Computed values

crystal & space group & system & experimental value & method & remark & computed E_g [eV] \\
\hline
PdTa2S5 & - & atomically thin sheet & - & HSE03 & doubtful: the step to a band edge, which was taken from another method's bands, may not hold here & 0.00 \\
W2MoO9 & Cmmm & +1.2% biaxial strain in the (001) plane & - & HSE06@PBE & - & 1.84 \\
AgBiPCl & - & atomically thin sheet, +1% biaxial strain in its plane & - & HSEsol & - & 1.18 \\
Zn2ZrTiO6 & R3 & - & - & PBEsol & - & 2.70 \\
MgTiCo6C2 & P4/mmm & - & - & PBE & - & 0.00 \\
Zn2InN & Cmcm & - & - & PBE & - & 0.00 \\
In3AlP4 & Cm & -1.6% uniaxial strain along [001] & In3AlP4 (alloy, P63mc): band gap = 2.05 eV (nanostructure, 300 K, cathodoluminescence) & PBE+D3 & - & 1.09 \\
MnP-type FeP & - & - & - & PBE+D2 & - & 0.00 \\
AuBiS2 & P3m1 & - & - & LDA & - & 0.00 \\
HgZnSeTe & P2 & +1.5% biaxial strain in the (001) plane & - & PBEsol & - & 0.00 \\
HgZn3S4 & Pm & +3% biaxial strain in the (010) plane, other dimensions held & - & HSE06@PBE & - & 1.85 \\
VSe2 & - & sheet & - & PBE & doubtful: the gap is so narrow that the bands may be crossed or inverted & 0.14 \\
CdF2 & - & atomically thin sheet, +3.2% uniaxial strain along a shortest lattice vector & - & RPBE & - & 3.90 \\
wurtzite MgTe & - & +0.8% biaxial strain in the (11-20) plane & unstrained MgTe (β, wurtzite, P63mc): band gap = 3.49 eV (direct) & PBE & - & 2.28 \\
Na2PdI6 & I4/mmm & - & - & HSE06 & - & 0.66 \\
Mg2SnGeO6 & R3 & - & - & GW (G₀W₀@PBEsol) & - & 4.88 \\
Ir3Ni5Ge2Si6 & Pm & +2% biaxial strain in the (001) plane, other dimensions held & - & PBE & - & 0.00 \\
tetragonal PbTiO3 & P4mm & +1.5% biaxial strain in the (001) plane & - & GW (G₀W₀@PBE) & - & 3.32 \\
NaLaSn2O6 & Imm2 & - & - & r²SCAN & - & 2.86 \\
AlAg & R-3m & - & - & r²SCAN & - & 0.00 \\
MoW3S2Se6 & - & atomically thin sheet, +2% biaxial strain in its plane & - & PBE & - & 1.43 \\
Na2NiTiO4 & P2/m & -0.75% biaxial strain in the (100) plane & - & PBE & - & 0.91 \\
Pb2AlNbO6 & P4/mmm & +3.6% biaxial strain in the (110) plane & - & PBE0@PBE & - & 3.27 \\
MgCd4Se2Te3 & I-4m2 & - & - & LDA & - & 0.67 \\
HfSn3O8 & Pm & on the lattice of HfTi3O8 & - & PBEsol & - & 2.31 \\
Al3P2As & C222 & +2.4% biaxial strain in the (001) plane & - & GLLB-SC & - & 2.29 \\
In4Se3S & P3m1 & - & - & LDA & - & 0.24 \\
SrMg2N2 & P4mm & -0.5% uniaxial strain along [100] & - & GW (G₀W₀@PBE) & - & 1.91 \\
Al4SbAs3 & P-43m & +0.75% biaxial strain in the (001) plane & - & r²SCAN & - & 1.06 \\
PtNiGeSi & Pmn2_1 & -1.5% uniaxial strain along [010] & - & PBE & - & 0.00 \\
calcite-type ScBO3 & R-3c & - & - & PBE & - & 4.13 \\
Sc4AlGaN6 & P4/nmm & - & - & LDA & - & 0.17 \\